Simulation summary

| crystal | symmetry | case | method | remark | calculated band gap [eV] | experiment |
|---|---|---|---|---|---|---|
| Au3 Cu1 Re1 | C2/c | - | HSE | - | 0.00 | - |
| Ga1 Ni1 Ta1 | Cmcm | biaxially strained by -3% in the (010) plane | r²SCAN | - | 0.00 | - |
| Ga1 P1 Si1 | R3m | - | GGA-PBEsol | - | 0.90 | - |
| ordered Si₀.₅Ge₀.₅O₂ | Cmmm | - | GW (G0W0 from PBE) | - | 5.34 | - |
| Cu6TaVTe8 | P-4m2 | - | HSE | - | 1.51 | - |
| Ir4 Mn5 | I4/mmm | at 3 gigapascals | HSE | not the ground state; doubtful: the cell isn't fully relaxed | 0.00 | - |
| Hf1 Se6 V1 Zr1 | R3 | - | optB88-vdW | - | 0.00 | - |
| YSb | Pm-3m | on the lattice of LaSb | r²SCAN | - | 0.00 | - |
| O6 S2 Zr1 | P-3m1 | - | DD-RSH-CAM | - | 6.69 | - |
| Cu3 Ni1 Ru1 | Imm2 | - | HISS | - | 0.00 | - |
| alpha-MoB | - | [001] axis strained uniaxially by -3% | HSE | - | 0.00 | unstrained MoB (α, I41/amd): band gap = 0 eV (metallic, no gap) |
| La1 O1 S1 | Cmce | - | r²SCAN | - | 1.86 | band gap = 2.56 eV (powder, diffuse reflectance) |
| wurtzite AlAs | P63mc | +2% uniaxial strain along [0001] | GGA-PBEsol | - | 1.48 | unstrained AlAs (zincblende, F-43m): band gap = 2.13 eV (300 K, indirect) |
| Lu1 Na1 Te2 | P3m1 | P3m1 configuration, 25% heteroatomic pairs | HISS | - | 0.00 | - |
| S3 Sb1 | P-1 | fixed VS₃ cell | HSE06+D3(BJ) | - | 0.00 | - |
| Ag1 La1 O8 W2 | I-4 | [110] axis strained uniaxially by +1.5% | HSE | - | 4.74 | - |